compound & space group & system & method & remark & magnetization M [μB/atom] & measured \\
\hline
Co$_{2}$Pd$_{2}$Ni$_{5}$ & - & slab model of the (100) surface, thickness t ≈ 10 Å (ordered-cell indices), Pt substitution at the outermost Co sites & HSE06 & - & 0.9 & - \\
GdPdCd & P-62m & - & BEEF-vdW & - & 2.4 & saturation moment per atom = 2.433 μB (4.2 K, magnetization at 5 T) \\
Mn$_{5}$ZnGa$_{4}$ & P4/mmm, tetragonal & - & HSE03 & - & 1.8 & - \\
Cs$_{2}$Cu$_{2}$CrTe$_{4}$ & C2/m, monoclinic & - & r2SCAN & - & 0.3 & - \\
Pd$_{3}$NiCu$_{2}$ & P4/mmm, tetragonal & - & PBEsol & - & 0.2 & - \\
IrCo4Pt & P-3m1 & (10-10) surface, 4.5 Å film & HSE06 & - & 1.6 & - \\
(010) Co$_{3}$Si surface & Cmcm, orthorhombic & film 11.0 angstroms in thickness & LDA & - & 0.7 & - \\
FeCoSi & P-62m & (10-10) surface, 15.2 Å film & HSE06 & - & 1.3 & - \\
Mn$_{3}$Ga$_{2}$Al$_{2}$ & - & slab model of the (100) surface, thickness t ≈ 8 Å (ordered-cell indices), Sn substitution at the outermost Al sites & vdW-DF-cx & - & 1.1 & - \\
Ba2Mn3As2O2 & I4/mmm & (100) surface, 5.9 Å film & r2SCAN & not the ground state & 1.2 & - \\
Cr3NAs & I4/mcm & - & HSE06 & - & 0.7 & - \\
CrRh$_{4}$ & - & slab model of the (110) surface, slab thickness ca. 13 Å, Miller indices {210} in the underlying cubic lattice, Co substitution at the outermost Rh positions & r2SCAN & - & 0.8 & - \\
MnCr$_{2}$O$_{8}$ & P$\bar{3}$, trigonal & - & HISS & - & 0.3 & - \\
PuBi & Fm-3m & (110) surface, 13.4 Å film & PBEsol+SOC & not the ground state & 2.4 & - \\
Ba2PoMnO6 & Fm-3m & - & HSE12 & not the ground state & 0.3 & - \\
Mn3Au4 & I4/mmm & - & GAM & not the ground state & 1.7 & - \\